DFT results

With HSE06@PBE, we obtain for ordered Ge<sub>0.25</sub>Si<sub>0.75</sub>O<sub>2</sub> (space group P3m1) a calculated band gap E<sub>g</sub> of 6.71 eV.

Calculations on ordered Sn<sub>0.75</sub>Si<sub>0.25</sub>C (space group P-43m) (-1.6% biaxial strain in the (001) plane) with DFT-LDA yield a wavenumber of the lowest-lying optical phonon at the Brillouin zone centre (negative if imaginary) of 141.5 cm⁻¹, a mean electronic dielectric constant ε<sub>∞</sub> of 8.886 and a zero-frequency electronic refractive index (directional average) of 2.981.

Calculations on LiSnV<sub>2</sub>F<sub>9</sub> (space group C2/c) with PBE+U yield a maximum spin magnetic moment on a single atom of 1.910 Bohr magnetons.

Calculations on KYAg<sub>10</sub> (space group P6/mmm) with PET-OMAD-S (machine-learned potential) yield a volume per atom of 20.2 Å^3/atom.

Calculations on HfTiNb<sub>2</sub>N<sub>4</sub> (space group P2/m) (+1% uniaxial strain along [001], other dimensions held) with DFT (PBEsol) yield an average nearest-neighbour interatomic distance of 2.169 Å, a smallest first-neighbour distance of titanium of 2.144 Å and a distance from Ti to its farthest first-shell neighbor of 2.153 Å.

With DFT-LDA, we obtain for L10 NiCu (space group P4/mmm) an average Fermi velocity of 2.749 10⁵ m/s, a direction-averaged ω<sub>p</sub> of 5.634 eV, an intraband plasma energy for polarisation parallel to the basal plane of 5.881 eV, an intraband plasma energy for polarisation parallel to the c axis of 5.106 eV, a (ρλ)_avg over directions of 6.808 10⁻¹⁶ Ω m² and a product of resistivity and electron mean free path in the ab plane of 6.047 10⁻¹⁶ Ω m².

With HSE06@PBE, we obtain for GeSiO4 (space group Cmmm) (+4.5% shear strain between [010] and [100]) a calculated lowest direct bandgap of 4.673 eV.

Calculations on ordered Sn<sub>0.5</sub>Ge<sub>0.5</sub>O<sub>2</sub> (space group Cmmm) (+4.5% uniaxial strain along [100], other dimensions held) with PET-MAD-S 1.6 (machine-learned potential) (remark: without LO-TO splitting) yield a highest optical phonon frequency at Γ of 770 cm⁻¹.

Calculations on In5GaSb6 (space group P-4m2) with SCAN yield a calculated band gap E<sub>g</sub> of 0.00 eV.

With PET-OMat-S (machine-learned potential), we obtain for Pt3Cd3Ga2 (space group Pmm2) (-0.8% uniaxial strain along [001]) a volume per atom of 18.7 Å^3/atom.

With PET-OMAD-S (machine-learned potential), we obtain for ZrCl (space group R-3m) (remark: doubtful: it includes the strain energy of another functional's geometry) an enthalpy of formation of -1.37 eV per atom. In experiments on it, the formation enthalpy is -63 kcal/mol (single crystal, 298.15 K).

Calculations on PrFeNi<sub>3</sub>B (space group P6/mmm) with DFT (PBE) yield a unit cell dimension a of 5.115 Å and a cell length c of 6.999 Å.

Calculations on Mg2Cd4S3Se3 (space group P3m1) (at 2 GPa) with DFT-LDA yield an electron band mass of 0.12 m_e.

Calculations on marcasite-type ruthenium diantimonide with rev-vdW-DF2 (remark: doubtful: it includes the strain energy of another functional's geometry) yield an enthalpy of formation of -0.12 eV per atom. When it is measured, the formation enthalpy is -50.4 kJ/mol (give or take 0.016, by direct synthesis calorimetry).

Calculations on a 2D form of GaSe (gallium(II) selenide) (-1% uniaxial strain along a shortest lattice vector) with DFT (PBE) yield an ionization potential of 5.82 eV.

Calculations on BiVC2 (space group P63mc) (+2.4% biaxial strain in the (0001) plane) with SevenNet-0+D3(BJ) (machine-learned potential) (remark: doubtful: it relaxed to a cell whose proportions differ from the given one's by over 8%) yield a volume per atom of 15.0 Å^3/atom.

Calculations on alpha-stannous oxide (+1% biaxial strain in the (001) plane) with DFT-LDA yield a volume per atom of 16.7 Å^3/atom. Measurements on unstrained SnO (P4/nmm) find a volume of 17.48 Å³/atom (diffraction).

With r2SCAN meta-GGA, we obtain for Ta3Nb5 (space group Pmmm) an enthalpy of formation of 0.00 eV per atom.

With MACE-MPA-0 (machine-learned potential), we obtain for Ba<sub>2</sub>ScTaO<sub>6</sub> (space group Amm2) an enthalpy of formation of -3.28 eV per atom.

Calculations on BiFeO<sub>3</sub> (BFO) (space group R3c) with WC (remark: not the ground state) yield an average DOS within approximately ±0.2 eV of the Fermi level of 0.572 states/eV per atom, a spin polarization P close to the Fermi level of -48.17 % and a maximum spin magnetic moment on a single atom of 2.836 Bohr magnetons. In the lab, it shows an ordered moment of 3.75 μB (R3c, for Fe).

With DFT (PBE), we obtain for cubic potassium hexachlorostannate(IV) (space group Fm-3m) an enthalpy of formation of -1.51 eV per atom. When K2SnCl6 (Fm-3m) is measured, the formation enthalpy is -1518 kJ/mol (single crystal, 298 K).

With DFT-LDA, we obtain for GeBiSbTe4 (space group R3m) a volume per atom of 30.0 Å^3/atom.

With DFT (PBEsol), we obtain for ordered NiGe<sub>0.25</sub>Si<sub>0.75</sub> (space group R3) (+3% biaxial strain in the (0001) plane, other dimensions held) (remark: doubtful) an average DOS within approximately ±0.2 eV of the Fermi level of 0.371 states/eV per atom and an E<sub>strained</sub> − E<sub>unstrained</sub> of 24.48 meV per atom.

Calculations on NiFe (space group Pm-3m) with DFT-LDA yield a net magnetization of 1.64 μB/atom. Experiment gives Fe0.5Ni0.5 (alloy, Fm-3m) a saturation moment per atom of 1.69 μB (experimental value quoted from Swartzendruber et al.).